Calculated properties

PET-MAD-S 1.6 (machine-learned potential) predicts that orthorhombic ordered Ta1.5Nb0.5O5 (#25) ((001)-plane biaxial strain: +1.5%) has a volume of 13 Å³ per atom. HSE06@PBE predicts that monoclinic GeHf2O6 (#5) ((100)-plane biaxial strain: +1.2%) has a computed band gap of 6.0 eV. WC predicts that trigonal calcium cadmium arsenide (CaCd2As2) (#164) ((0001)-plane biaxial strain: +3%) has a volume of 25 Å³ per atom. Experiment gives unstrained CaCd2As2 (P-3m1) a volume of 23.99 Å³/atom (diffraction). PBE+D3(BJ) gives tetragonal ZrGeTe (#129) (+2.4% strain applied along the [001] axis) a mean transverse strain of -0.769 %.